Lattice constant a: calculated and measured

### TlSe-type InGaSe2
| source | value | notes |
|---|---|---|
| DFT (r2SCAN) | 8.121 Å | calculated |
| rev-vdW-DF2 | 8.016 Å | calculated |
| lab | 8.051 Å | X-ray diffraction |

### cubic double perovskite BaBiO3
| source | value | notes |
|---|---|---|
| DFT (r2SCAN) | 8.752 Å | calculated |
| DFT (PBEsol) | 8.729 Å | calculated |
| lab | 8.776 Å | diffraction |

### NdRh6Ge4 (P-6m2)
| source | value | notes |
|---|---|---|
| DFT (r2SCAN) | 7.164 Å | calculated |
| lab | 7.144 Å | single crystal, single-crystal X-ray diffraction |

### B13P2 (R-3m)
| source | value | notes |
|---|---|---|
| DFT (r2SCAN) | 6.072 Å | calculated |
| lab | 5.984 Å | B4C type, rhombohedral, hexagonal axes |

### Sc6TeO12 (R-3)
| source | value | notes |
|---|---|---|
| DFT (r2SCAN) | 9.253 Å | calculated |
| hybrid DFT (HSE06) | 9.245 Å | calculated |
| DFT (PBEsol) | 9.219 Å | calculated |
| lab | 9.245 Å | rhombohedral, 298 K, powder XRD |

### ScCd3 (P63/mmc)
| source | value | notes |
|---|---|---|
| DFT (r2SCAN) | 6.35 Å | calculated |
| DFT (PBE) | 6.397 Å | calculated |
| DFT (PBEsol) | 6.277 Å | calculated |
| lab | 6.33 Å | diffraction |

### MgAl2O4 spinel (Fd-3m)
| source | value | notes |
|---|---|---|
| DFT (PBE) | 8.166 Å | calculated |
| DFT (PBEsol) | 8.106 Å | calculated |
| r2SCAN+D4 | 8.064 Å | calculated |
| DFT (r2SCAN) | 8.078 Å | calculated |
| optB86b-vdW | 8.129 Å | calculated |
| r2SCAN+D3 | 8.059 Å | calculated |
| hybrid DFT (HSE06) | 8.077 Å | calculated |
| PBE0 | 8.077 Å | calculated |
| lab | 8.083 Å | spinel, quenched from 1073 K, X-ray diffraction |

### Ti5Te4 (I4/m)
| source | value | notes |
|---|---|---|
| DFT (r2SCAN) | 10.2 Å | calculated |
| DFT (PBEsol) | 10.08 Å | calculated |
| DFT (PBE) | 10.21 Å | calculated |
| lab | 10.164 Å | tetragonal |

### IrSbTe (P213)
| source | value | notes |
|---|---|---|
| hybrid DFT (HSE06) | 6.403 Å | calculated |
| DFT (r2SCAN) | 6.447 Å | calculated |
| lab | 6.397 Å | pyrite type, 298 K, ordered |

### BaMn2Ge2 (I4/mmm)
| source | value | notes |
|---|---|---|
| DFT (PBEsol) | 4.025 Å | calculated |
| lab | 4.473 Å | 270 K, neutron powder diffraction |

### hexagonal LaBr3
| source | value | notes |
|---|---|---|
| r2SCAN+D4 | 8.008 Å | calculated |
| DFT-LDA | 7.793 Å | calculated |
| DFT (r2SCAN) | 8.072 Å | calculated |
| PBE0 | 8.07 Å | calculated |
| revTPSS | 8.043 Å | calculated |
| revPBE | 8.479 Å | calculated |
| DFT (PBEsol) | 7.923 Å | calculated |
| PBE+D3 | 7.931 Å | calculated |
| lab | 7.97 Å | Y(OH)3 type |
| lab | 7.971 Å | - |
| lab | 7.965 Å | - |

### WC-type ZrS (P-6m2)
| source | value | notes |
|---|---|---|
| DFT (r2SCAN) | 3.456 Å | calculated |
| DFT (PBE) | 3.453 Å | calculated |
| DFT (PBEsol) | 3.413 Å | calculated |
| lab | 3.446 Å | powder |

### β-SrSi2 (I41/amd)
| source | value | notes |
|---|---|---|
| DFT (PBEsol) | 4.391 Å | calculated |
| DFT (PBE) | 4.465 Å | calculated |
| DFT (r2SCAN) | 4.447 Å | calculated |
| lab | 4.438 Å | - |
| lab | 4.429 Å | diffraction |

### UAsTe (I4/mmm)
| source | value | notes |
|---|---|---|
| DFT (PBEsol) | 4.098 Å | calculated |
| lab | 4.148 Å | UGeTe type |
| lab | 4.15 Å | diffraction |

### LiNO3 (R-3c)
| source | value | notes |
|---|---|---|
| DFT (PBE) | 4.754 Å | calculated |
| DFT (PBEsol) | 4.688 Å | calculated |
| HSEsol | 4.644 Å | calculated |
| PBE0 | 4.694 Å | calculated |
| hybrid DFT (HSE06) | 4.695 Å | calculated |
| optB86b-vdW | 4.7 Å | calculated |
| DFT (r2SCAN) | 4.676 Å | calculated |
| DFT-LDA | 4.59 Å | calculated |
| lab | 4.68 Å | G0_1 type |

### HoH3O3 (P63/m)
| source | value | notes |
|---|---|---|
| DFT (PBEsol) | 6.234 Å | calculated |
| lab | 6.266 Å | diffraction |